Calculated properties

## La2O2Se (lanthanum oxyselenide) in P-3m1, No. 164, biaxial ε_∥ = +0.5%, (10-10) plane
DFT-PBEsol results
computed smallest direct gap: 2.426 eV

## B8N7P in Cm, No. 8, +0.8% uniaxial strain parallel to [100]
DFT-PBE results
computed smallest direct gap: 0.716 eV

## B3PSb2 in P3m1, -1% biaxial strain in the (0001) plane
HSE06+D3(BJ) results
computed smallest direct gap: 1.813 eV

## GeO2 (germanium oxide) in P42/mnm, No. 136, in the TiO2 lattice
GW (G₀W₀@PBE) results
computed smallest direct gap: 2.194 eV
observed: unstrained GeO2 (rutile, P42/mnm): band gap 4.68 eV

## GeTi3O8 in C222, No. 21
hybrid DFT (HSE06) results
computed smallest direct gap: 4.018 eV

## SrCaZrTiO6 in P-42c, No. 112, -1% uniaxial strain parallel to [001]
hybrid DFT (HSE06) results
computed smallest direct gap: 4.461 eV

## chalcopyrite zinc germanium diarsenide in I-42d, No. 122
DFT (r2SCAN) results
computed smallest direct gap: 0.629 eV
observed: band gap 1.15 eV

## CaCdC2O6 in R-3, No. 148
PBE0@PBE results
computed smallest direct gap: 7.161 eV

## S (sulphur) in P3221, No. 154, biaxial ε_∥ = +1.5%, (0001) plane
r2SCAN+D3(BJ) results
computed smallest direct gap: 2.487 eV

## PbSi4C5 in R3m, No. 160, biaxial ε_∥ = +1.2%, (0001) plane
mBJ results
computed smallest direct gap: 1.388 eV

## GeBiSbS4 in Cm, No. 8
PBE0@PBE results
computed smallest direct gap: 0.846 eV

## alpha-disodium molybdate, +0.5% uniaxial strain parallel to [001]
HSE06@PBE results
computed smallest direct gap: 6.354 eV
observed: unstrained Na2MoO4 (Fd-3m): optical gap 4.57 eV (absorption edge from [F(R)hv]^2 plot, UV-Vis diffuse reflectance)

## Ba2ZrTiO6 in P4/mmm, No. 123
hybrid DFT (HSE06) results
computed smallest direct gap: 3.831 eV

## H2CdGeO4 in Pm, No. 6
DFT-PBEsol results
computed smallest direct gap: 1.506 eV

## ordered In0.25Ga0.75Se in P3m1, No. 156, -2.4% uniaxial strain parallel to [11-20]
HSE06+D3(BJ) results
computed smallest direct gap: 1.584 eV

## normal spinel Mg2TiO4 in Fd-3m
hybrid DFT (HSE06) results
computed smallest direct gap: 6.305 eV

## 1T-SnSSe, biaxial ε_∥ = -1.6%, (0001) plane
GLLB-SC results
computed smallest direct gap: 2.097 eV

## LiBiO3 (lithium bismuthate) in R-3c, No. 167
HSE06+D3(BJ) results
computed smallest direct gap: 1.779 eV
observed: LiBiO3 (Pccn): band gap 1.63 eV

## Li2ZrN2 (lithium zirconium nitride) in P-3m1, No. 164
HSE06@PBE results
computed smallest direct gap: 3.707 eV

## Al3P2As in P3m1, No. 156, biaxial ε_∥ = +0.8%, (0001) plane
DFT-PBE results
computed smallest direct gap: 2.232 eV

## ordered Ge0.5Si2.5N4 in I-4, No. 82
GLLB-SC results
computed smallest direct gap: 5.694 eV

## Pb2ZrGeN4 in Cm, No. 8, -3% (100) biaxial strain, out-of-plane dimension fixed
HSE06@PBE results
computed smallest direct gap: 2.771 eV

## TlAlPAs in R3m, No. 160
HSE06@PBE results
computed smallest direct gap: 0.783 eV

## Y2InN3 in P-3m1, No. 164, +1% uniaxial strain parallel to [0001]
DFT (LDA) results
computed smallest direct gap: 0.721 eV